{"formula": "(111)-oriented monoclinic Fe5Ge2 surface", "sg": "No. 12", "xc": "r²SCAN+rVV10", "work function φ [eV]": 4.36}
{"formula": "monoclinic rubidium thulium double tungstate (RbTmW2O8)", "sg": "No. 15", "xc": "HSE06", "density ρ [g/cm³]": 7.88, "formation energy ΔEcp relative to the most competing phases [meV atom⁻¹]": 17}
{"formula": "trigonal Ba6N3Br2F", "sg": "No. 164", "xc": "r²SCAN", "shear modulus μ [GPa]": 21, "Young's modulus [GPa]": 54}
{"formula": "tetragonal barium manganese arsenide (BaMn2As2)", "sg": "No. 139", "xc": "r²SCAN", "maximum local magnetic moment [Bohr magnetons]": 3.94, "μ0M [T]": 0.00, "energetic preference for ferromagnetism over the lowest-lying alternative ordering [meV per magnetic atom]": -441, "observed": "ordered moment = 3.9 μB (ThCr2Si2 type, for Mn)"}
{"formula": "Lu2MgTe4", "sg": "Fd-3m", "xc": "r²SCAN0", "ΔEf [eV/atom]": -1.56}
{"formula": "monoclinic LiNi3O4", "sg": "No. 12", "xc": "r²SCAN+U", "shear modulus μ [GPa]": 96.1, "Young's modulus [GPa]": 244}
{"formula": "KNa4Cl5", "sg": "R-3m", "xc": "HSE06", "theoretical band gap [eV]": 6.54}
{"formula": "rhombohedral InGeTe", "sg": "No. 166", "xc": "r²SCAN", "volume [Å^3/atom]": 32.3}
{"formula": "L12 CoNi3", "sg": "Pm-3m", "xc": "r²SCAN+DMFT at 600 K with a fixed double counting", "percentage of magnetic-ion-derived states at the poorer edge of the DMFT gap Eg, reported as 0 if Eg is zero or set by a wide band [%]": 0.00}
{"formula": "(10-12)-oriented trigonal BaCa2P2 surface", "sg": "No. 164", "xc": "r²SCAN+rVV10", "E_surf [J/m²]": 0.73}
{"formula": "orthorhombic Gd3Pd4Zn4", "sg": "No. 71", "xc": "r²SCAN, from the Fermi surface", "mean plasma frequency [eV]": 3.51}
{"formula": "orthorhombic Nb3MoRu", "sg": "No. 63", "xc": "r²SCAN+rVV10", "net spin moment [μB per atom]": 0.00}
{"formula": "cubic Hg3ZnS4", "sg": "No. 215", "case": "gap: own, wavelength: 589, thickness: 500", "xc": "r²SCAN+rVV10 with independent particles and r²SCAN+rVV10's gap, where absorption reaches 1 per μm", "threshold energy hν for an absorption coefficient of 1 per micron [eV]": 0.47}
{"formula": "Ti2N", "sg": "P4/nmm", "xc": "r²SCAN", "incompressibility [GPa]": 202}
{"formula": "(110)-oriented orthorhombic MgScCrS4 surface", "sg": "No. 74", "xc": "r²SCAN", "E_surf [J/m²]": 0.62}
{"formula": "(0001)-oriented rhombohedral NaSrBr3 surface", "sg": "No. 148", "xc": "r²SCAN+rVV10", "IP [eV]": 8.07}
{"formula": "hexagonal KMo3Se3", "sg": "No. 176", "xc": "r²SCAN", "ΔEf [eV/atom]": -0.84}
{"formula": "cubic Ru2MoGa", "sg": "No. 225", "case": "double counting: fixed, bands: r2scan, kelvin: 600", "xc": "r²SCAN+DMFT at 600 K with a fixed double counting", "percentage of magnetic-ion-derived states at the poorer edge of the DMFT gap Eg, reported as 0 if Eg is zero or set by a wide band [%]": 0.00}
{"formula": "(103)-oriented anti-K2NiF4-type Ba4As2O surface", "xc": "r²SCAN+rVV10", "remark": "perhaps lowered by a distortion", "E_surf [J/m²]": 0.62}
{"formula": "monoclinic LiVF5", "sg": "No. 15", "xc": "r²SCAN+U", "remark": "the magnetic order is undecided", "net spin moment [μB per atom]": 0.14}
{"formula": "triclinic LiV4O10", "sg": "No. 1", "xc": "r²SCAN+U", "theoretical band gap [eV]": 0.83}
{"formula": "(310)-oriented tetragonal Mn2Ga5 surface", "sg": "No. 127", "xc": "r²SCAN", "work function φ [eV]": 4.36}
{"formula": "orthorhombic BaSrY4O8", "sg": "No. 26", "xc": "r²SCAN", "volume [Å^3/atom]": 15.1}
{"formula": "rhombohedral MgZnTi2O6", "sg": "No. 146", "xc": "a learned potential, quasi-harmonic to first order, on a structure that the potential relaxed and DFT didn't", "thermal expansion coefficient along the c axis at 300 K from a machine-learned potential [10⁻⁶/K]": 11.1}